First-principles data

Q: What does PBEsol give for Na2SrCoO4 (I-4)?
A: The bulk modulus is 74 GPa.

Q: What does MACE-MPA-0 (machine-learned potential) give for Co2AgNi6Cu6 (Fmm2)?
A: The bulk modulus is 158 GPa.

Task: estimate the r2SCAN result for MgCd3S2Te2 (Cm).
Answer: bulk modulus 48 GPa

Task: estimate the r2SCAN result for YCo4Sn6 (I-42m, #121).
Answer: bulk modulus 112 GPa

Task: estimate the PET-MAD-S 1.6 (machine-learned potential) result for TaW7 (P-4m2, #115).
Answer: bulk modulus 232 GPa

Q: What does MACE-MPA-0 (machine-learned potential) give for Tl2O6BrCl (R3m, #160) (remark: doubtful: it relaxed to a cell whose proportions differ from the given one's by over 8%)?
A: The bulk modulus is 18 GPa.

Task: estimate the PET-OMat-S (machine-learned potential) result for NiPtS2 (I4122, #98).
Answer: bulk modulus 110 GPa

Q: What does PBEsol give for La6Pt4CuAuIn6 (P-62m, #189)?
A: The bulk modulus is 91 GPa.

Q: What does PBEsol give for Y3IrAg2 (P-3m1, #164)?
A: The bulk modulus is 96 GPa.

Q: What does r2SCAN give for rhombohedral BaTiO3?
A: The bulk modulus is 115 GPa.
In the lab, it shows a bulk modulus of 124 GPa (rhombohedral perovskite, 175 K, high-pressure neutron powder diffraction).

Task: estimate the PET-OMat-S (machine-learned potential) result for MnNi3Ga (C2/c, #15).
Answer: bulk modulus 143 GPa

Task: estimate the MACE-MPA-0+D3(BJ) (machine-learned potential) result for W3SeS5 (Cm, #8).
Answer: bulk modulus 66 GPa